{"compound": "NaCaSb", "space_group": "#216", "method": "r²SCAN+rVV10", "mean atomic volume [Å³/atom]": 32.8}
{"compound": "NbI4Br", "space_group": "#59", "method": "r²SCAN+rVV10", "mean atomic volume [Å³/atom]": 44.0}
{"compound": "Zr3In", "space_group": "I4/mmm", "method": "PBE", "mean atomic volume [Å³/atom]": 22.6, "lab value": "Zr3In (Pm-3m): volume = 22.18 Å³/atom (diffraction)"}
{"compound": "Au2TlSb", "space_group": "#26", "system": "spin-restricted", "method": "r2SCAN", "mean atomic volume [Å³/atom]": 27.0}
{"compound": "Li5VO2F4", "space_group": "#12", "method": "r²SCAN+U", "mean atomic volume [Å³/atom]": 8.3}
{"compound": "Na2ZnNCl", "space_group": "#123", "method": "r²SCAN+rVV10", "mean atomic volume [Å³/atom]": 17.2}
{"compound": "Cu2PtBr6", "space_group": "#162", "method": "r²SCAN+rVV10", "mean atomic volume [Å³/atom]": 22.6}
{"compound": "Na2SrIn2O5", "space_group": "#8", "method": "HSE06", "mean atomic volume [Å³/atom]": 13.2}
{"compound": "ZrTeI", "space_group": "#156", "method": "vdW-DF3-opt2", "mean atomic volume [Å³/atom]": 30.4}
{"compound": "PbFCl-type strontium fluoride chloride", "method": "r2SCAN", "mean atomic volume [Å³/atom]": 19.8, "lab value": "volume = 19.74 Å³/atom (diffraction)"}
{"compound": "Si3Cl4F4", "space_group": "P1", "method": "r²SCAN+rVV10", "mean atomic volume [Å³/atom]": 22.2}
{"compound": "Y5I8", "space_group": "C2/m", "method": "r²SCAN+rVV10", "mean atomic volume [Å³/atom]": 37.0}
{"compound": "KBaP", "space_group": "#216", "method": "r²SCAN+rVV10", "mean atomic volume [Å³/atom]": 36.5}
{"compound": "Y2TiSiO7", "space_group": "#8", "method": "r2SCAN", "mean atomic volume [Å³/atom]": 13.9}
{"compound": "CdIn3Sb4", "space_group": "#215", "method": "r2SCAN", "mean atomic volume [Å³/atom]": 34.9}
{"compound": "Co2UO6", "space_group": "#136", "system": "spin-restricted", "method": "r2SCAN", "mean atomic volume [Å³/atom]": 10.5}